{"formula": "Pd3S2", "sg": "R32", "case": "(10-11) surface", "xc": "RPA, on RPBE's structures", "adsorption energy of H in the RPA [eV]": 0.32}
{"formula": "intermetallic MgHg₂ (211)", "sg": "No. 139", "xc": "r²SCAN", "surface energy [J/m²]": 0.51}
{"formula": "SrCu3As2", "sg": "C2/m", "xc": "r2SCAN+rVV10", "elongation of the equilibrium shape": 1.05, "flatness of the equilibrium shape": 1.096, "share of the equilibrium shape on its main form of face [%]": 22, "mean surface energy of the equilibrium shape [J/m²]": 0.93, "formation energy of a 5 nm particle [eV per atom]": -0.380, "sphericity of the equilibrium shape": 0.94}
{"formula": "ZrGe₂ (zirconium germanide)", "sg": "No. 63", "case": "(130) face", "xc": "r²SCAN", "surface energy [J/m²]": 1.29}
{"formula": "intermetallic La₃Pd₃Au₂", "sg": "No. 189", "xc": "r²SCAN", "bulk modulus [GPa]": 88}
{"formula": "Ag₂CdSnTe₄ (silver cadmium tin telluride)", "sg": "No. 121", "xc": "r2SCAN+rVV10", "density [g/cm³]": 5.97, "energy above competing phases [meV/atom]": 26, "cohesive energy [eV/atom]": 2.87}
{"formula": "Mg5 S4 Se1", "sg": "No. 166", "xc": "DD-RSH-CAM with spin-orbit coupling", "calculated band gap [eV]": 3.37}
{"formula": "ZnAlAsSe", "sg": "R3m", "xc": "DD-r2SCANH with spin-orbit coupling", "excess of the least direct gap over the band gap by DD-r2SCANH [eV]": 0.00}
{"formula": "Ge1 Sc4 Se3", "sg": "No. 139", "xc": "r²SCAN", "bulk modulus [GPa]": 85}
{"formula": "intermetallic Ni₅Pt₂", "sg": "No. 65", "xc": "r²SCAN", "net moment [μB per atom]": 0.71}
{"formula": "kesterite Ag₂ZnGeS₄", "sg": "No. 82", "xc": "HSE06", "calculated least direct gap [eV]": 2.16, "expt.": "Ag2ZnGeS4 (tetragonal, I-42m): band gap 2.5 eV"}
{"formula": "Au(SO2)(AsF6)", "sg": "P21/c", "xc": "G0W0 from r2SCAN", "calculated excess of the least direct gap over the band gap by G0W0, before the exciton [eV]": 0.02}
{"formula": "sulvanite-type Cu₃NbTe₄", "xc": "r2SCAN+rVV10", "bulk modulus [GPa]": 38}
{"formula": "LiRhBi2", "sg": "Cmcm", "xc": "r²SCAN", "density [g/cm³]": 9.41, "energy above competing phases [meV/atom]": 96, "cohesive energy [eV/atom]": 3.16, "states at Fermi level [per eV per atom]": 0.38}
{"formula": "As1 Ga36 N35", "sg": "No. 156", "xc": "r2SCANh", "net moment [μB per atom]": 0.00}
{"formula": "TmCuW2O8", "sg": "P2/c", "case": "(010) surface", "xc": "r²SCAN", "surface energy [J/m²]": 0.51}
{"formula": "BiScSe₃ (bismuth scandium selenide)", "sg": "No. 62", "xc": "r²SCAN", "density [g/cm³]": 5.99, "energy above competing phases [meV/atom]": 16, "cohesive energy [eV/atom]": 3.96}
{"formula": "Hf₃MnN (hafnium manganese nitride)", "sg": "No. 63", "case": "(130) face", "xc": "the study of a molecule's splitting in DFT (r2SCAN, on a path from the gas that only a learned potential relaxed)", "remark": "on (130)", "barrier to splitting gaseous H2O in r2SCAN [eV]": 0.00}
{"formula": "Zr₃GaC (zirconium gallium carbide)", "sg": "No. 63", "case": "(010) face", "xc": "BEEF-vdW, on RPBE's structures", "adsorption energy of H by BEEF-vdW [eV]": -0.63}
{"formula": "thenardite (Na2SO4)", "sg": "Fddd", "xc": "r²SCAN", "volume [Å³ per atom]": 12.5, "expt.": "volume 12.67 Å³/atom (diffraction)"}
{"formula": "YMn2O5", "sg": "Pbam", "xc": "r2SCAN+U", "bulk modulus [GPa]": 175}
{"formula": "C1 Cr1 Ge1 V1", "sg": "No. 164", "xc": "r²SCAN", "energy of formation [eV per atom]": -0.30}
{"formula": "intermetallic FePd₇ (114)", "sg": "No. 139", "xc": "RPBE", "adsorption energy of S by RPBE [eV]": -1.25}
{"formula": "HgIn₂Se₃ (mercury indium selenide)", "sg": "No. 12", "xc": "G0W0 with spin-orbit coupling", "calculated band gap [eV]": 2.13}